Simulation summary

DFT (PBEsol) run on RbLaS2 (space group R-3m, rhombohedral), under uniaxial strain of +1.6% in the [0001] direction, other dimensions fixed finished: static dielectric constant κ = 12.9
DFT (PBE) run on AlBN2 (space group Cm), +1% biaxial strain in the (001) plane finished: static dielectric constant κ = 11.2
DFT (PBEsol) run on ordered Mg0.5Zn0.5O (space group R3m, rhombohedral), under biaxial strain of -1.6% in the (0001) plane finished: static dielectric constant κ = 7.3
DFT (PBEsol) run on ordered Hf0.5Zr0.5O2 (space group P-4m2, tetragonal), uniaxial [110] strain of +1% finished: static dielectric constant κ = 64.7 [experiment: Hf0.5Zr0.5O2 (alloy, mixed orthorhombic/tetragonal): static permittivity = 61 (298 K, 10 nm ALD film, oxygen-deficient (0.1 s ozone dose), 1 kHz, zero bias, small-signal capacitance)]
DFT (PBEsol) run on Ta2O5 (space group Cmmm, orthorhombic) finished: static dielectric constant κ = 112.6 [experiment: Ta2O5 (phase not stated): static permittivity = 26 (approximate)]
r2SCAN meta-GGA run on Sc2Si2O7 (space group P21/m, monoclinic) finished: static dielectric constant κ = 12.7
DFT (PBEsol) run on layered alpha-LiAlO2, under biaxial strain of -0.5% in the (0001) plane finished: static dielectric constant κ = 10.9
DFT (PBEsol) run on NaCl (space group Fm-3m, cubic), fixed NaBr cell finished: static dielectric constant κ = 12.0 [experiment: unstrained NaCl (halite, Fm-3m): static permittivity = 5.9 (100 Hz to 10 MHz)]
DFT (PBEsol) run on rutile GeO2 (space group P42/mnm), -2.4% uniaxial strain along [001] finished: static dielectric constant κ = 14.2 [experiment: unstrained GeO2 (P42/mnm): static permittivity = 14.5 (single crystal, in the basal plane, infrared reflectance)]
DFT (PBEsol) run on BiOF (space group R-3m), -3.6% biaxial strain in the (0001) plane finished: static dielectric constant κ = 26.0
DFT (PBEsol) run on tetragonal SnF2 finished: static dielectric constant κ = 17.4
DFT (PBEsol) run on KAlMo2O8 (space group P-3m1) finished: static dielectric constant κ = 7.0
PW91 run on zinc-blende SiC, pressure: 7.5 GPa finished: static dielectric constant κ = 10.1 [experiment: SiC (3C, F-43m) at ambient pressure: static permittivity = 9.7 (300 K)]
DFT (PBEsol) run on Al3PAs2 (space group P3m1, trigonal), under biaxial strain of +1.2% in the (0001) plane finished: static dielectric constant κ = 11.4
DFT (PBEsol) run on Ba2S3 (space group I41md, tetragonal), under uniaxial strain of +4.5% in the [001] direction, other dimensions fixed finished: static dielectric constant κ = 16.9
DFT (PBE) run on CsBa2AsBr2 (space group P-6m2, hexagonal), under biaxial strain of +1.5% in the (0001) plane (remark: doubtful) finished: static dielectric constant κ = 13.5
DFT-LDA run on K2S (space group Fm-3m, cubic) finished: static dielectric constant κ = 5.7
DFT (PBEsol) run on ordered Ga0.5Al0.5P (space group R3m, rhombohedral), under biaxial strain of -3.6% in the (0001) plane finished: static dielectric constant κ = 11.3
DFT (PBEsol) run on defect chalcopyrite ZnGa2Se4 (space group I-4, tetragonal), under biaxial strain of +2% in the (001) plane finished: static dielectric constant κ = 11.0
DFT (PBE) run on RbO3I (space group R3m, rhombohedral) finished: static dielectric constant κ = 8.2
PBE+D3(BJ) run on ordered W0.5Mo0.5S2 (space group P-6m2, hexagonal), under uniaxial strain of +2.4% in the [11-20] direction, other dimensions fixed finished: static dielectric constant κ = 12.3
DFT (PBE) run on cubic AlP, under biaxial strain of +0.75% in the (001) plane finished: static dielectric constant κ = 10.4 [experiment: unstrained AlP (F-43m): static permittivity = 9.8 (compilation)]
DFT (PBEsol) run on CsCu2Br3 (space group Cmcm, orthorhombic), pressure: 2 GPa finished: static dielectric constant κ = 7.7
DFT (PBE) run on MgSiN2 (space group P3m1, trigonal), under biaxial strain of +1.5% in the (0001) plane finished: static dielectric constant κ = 10.2 [experiment: unstrained MgSiN2 (Pna21): static permittivity = 9.5 (powder)]